First-principles data

Within DFT (PBEsol), Ti2PbBaO6 in P4mm, no. 99 is found to have a density of 7.129 g/cm³, a mean distance to the nearest neighbour of 2.070 Å, a lattice constant a of 3.939 Å, a lattice constant c of 8.048 Å and a mean distance from the Pb site to its 12 nearest neighbours of 2.791 Å. Within MACE-MPA-0+D3(BJ) (machine-learned potential), Cu4In3ScO8 in C2/m (remark: without LO-TO splitting) is found to have a top optical phonon of 643 cm⁻¹. Within Stillinger-Weber (force field), gallium nitride (+1.5% shear deformation between [1-100] and [0001]) is found to have a lowest optical phonon at the zone centre (negative if imaginary) of 171.8 cm⁻¹. InBPSb in Pmm2 was studied in DFT (PBEsol), where its lowest optical phonon at the zone centre (negative if imaginary) equals 54.76 cm⁻¹. A-lanthanum oxide (+1.5% strain applied along the [1-100] axis) was studied in DFT-LDA, where its volume equals 15.9 Å³ per atom. Measurements on unstrained La2O3 (Ia-3) find a volume of 18.62 Å³/atom (diffraction). CuAuTi2Si4 in P-4m2, no. 115 (10 GPa) was studied in DFT (PBEsol), where its change in volume equals -5.921 %. GeSi7C8 in R3m (-3% uniaxial strain along [0001]) was studied in PET-OMat-S+D3(BJ) (machine-learned potential), where its volume equals 10.2 Å³ per atom. Within MACE-MPA-0 (machine-learned potential), GaAgSeTe in P4mm, no. 99 is found to have a volume of 22.8 Å³ per atom. Within PET-OMat-S (machine-learned potential), GeBi2Te4 in I-4m2, no. 119 is found to have a volume of 34.2 Å³ per atom. As measured, GeBi2Te4 (R-3m) has a volume of 29.61 Å³/atom (diffraction). Within PET-OMAD-S+D3(BJ) (machine-learned potential), AlGa3InY3N8 in Pm, no. 6 (+3% strain applied along the [001] axis) is found to have an energy relative to the unstrained cell of 4.393 meV/atom and a uniaxial stress, positive in tension of 3.694 GPa. A freestanding sheet of BiSbS3 (under an in-plane biaxial strain of -0.8%) was studied in DFT-LDA, where its energy relative to the unstrained cell equals 1.221 meV/atom and its mean in-plane stress, positive in tension equals -0.841 N/m. Within DFT (PBE), HfAl2SrO6 in Imm2, no. 44 (same cell size and shape as BaAl2HfO6) is found to have a mean electron mass of 1.13 electron masses. SnSi3O8 in C2/m was studied in PBE+D3(BJ), where its mean electron mass equals 0.37 electron masses. Within PET-OMat-S (machine-learned potential), AgCuTa2O6 in R32 is found to have a volume of 11.8 Å³ per atom. ordered In0.25Ga0.75P0.75Sb0.25 in Pmm2, no. 25 (+1.2% strain applied along the [100] axis) was studied in GFN1-xTB (tight binding), where its energy relative to the unstrained cell equals 0.925 meV/atom and its uniaxial stress, positive in tension equals 1.021 GPa. Within PET-MAD-S 1.6 (machine-learned potential), ordered Si0.5Ge0.5C7 in Imm2, no. 44 is found to have a volume of 7.0 Å³ per atom. V3Bi3N8 in Pm, no. 6 was studied in PET-OMat-S (machine-learned potential), where its energy of formation equals -0.02 eV per atom. Within DFT-LDA, AlB2Sb3 in Amm2, no. 38 is found to have a calculated band gap of 0.31 eV. ordered GaP0.8As0.2 in R3m, no. 160 was studied in DFT (PBE), where its lattice constant a equals 3.926 Å, its lattice constant c equals 48.08 Å, its density equals 4.249 g/cm³ and its mean distance to the nearest neighbour equals 2.391 Å. Within PBE+U, Ni7Ba2F18 in P-1, no. 2 is found to have a net moment of 0.07 μB per atom. MnFePd6 in Fm-3m was studied in DFT (PBE), where its net moment equals 0.57 μB per atom. Within DFT (PBEsol), BiNbLi2O6 in R3, no. 146 (ε_biax = +4.5% in the (0001) plane) is found to have a volume of 12.7 Å³ per atom. Within GW (G0W0@PBE), lithium zinc arsenide in F-43m, no. 216 (same cell size and shape as LiZnP) is found to have a calculated band gap of 1.37 eV. In the lab, unstrained LiZnAs (F-43m) shows a band gap of 1.51 eV (300 K, optical absorption edge). Within r2SCAN meta-GGA, c-boron nitride (+1.2% strain applied along the [110] axis) is found to have a lowest optical phonon at the zone centre (negative if imaginary) of 1011 cm⁻¹ and a mean electronic relative permittivity of 4.469. When unstrained BN (cubic, F-43m) is measured, the electronic permittivity is 4.5 (300 K). Within DFT (PBEsol), Li2AgSb in Fm-3m, no. 225 is found to have an energy of formation of -0.43 eV per atom. IrEuGe3 in I4mm, no. 107 was studied in DFT (PBEsol), where its net moment equals 1.34 μB per atom. As measured, IrEuGe3 (I4mm) has a saturation moment per atom of 1.4 μB (single crystal, in a saturating field, high-field magnetization). Within PET-OMat-S (machine-learned potential), Nb3HfN4 in C2/m, no. 12 is found to have an energy of formation of -1.25 eV per atom. Within DFT (PBE), ordered Ge0.125Si0.875 in I-42m, no. 121 (ε_biax = -1% in the (001) plane) is found to have an energy relative to the unstrained cell of 2.161 meV/atom and a mean in-plane stress, positive in tension of -1.665 GPa. Within DFT (PBE), Bi2AgLiO6 in R32, no. 155 (remark: doubtful: it includes the strain energy of another functional's geometry) is found to have an energy of formation of -0.85 eV per atom. Within DFT (PBE), LuAuGe in P63mc (+0.75% uniaxial strain along [11-20]) is found to have a lattice constant a of 4.442 Å, a lattice constant c of 7.161 Å, a density of 11.99 g/cm³, a mean distance to the nearest neighbour of 2.750 Å, a shortest distance from Au to its first shell of neighbours of 2.653 Å and a longest distance from Au to its first shell of neighbours of 2.949 Å. In experiments on unstrained LuAuGe (P63mc), a = 4.378, c = 7.114 Å (X-ray diffraction). Nb2CIn MAX phase in P63/mmc, no. 194 was studied in r2SCAN meta-GGA, where its lattice constant a equals 3.182 Å, its lattice constant c equals 14.45 Å, its density equals 8.195 g/cm³ and its mean distance to the nearest neighbour equals 2.402 Å. In the lab, Nb2CIn (P63/mmc) shows a = 3.172, c = 14.37 Å (powder) and a density of 8.29 g/cm³ (X-ray diffraction). Within DFT (PBE), Pt3Co3FeMn in R-3m, no. 166 is found to have a density of states within about 0.2 eV of the Fermi level of 1.001 states/eV per atom, a spin polarisation near the Fermi level of -40.86 % and a largest spin moment on one atom of 3.074 μB.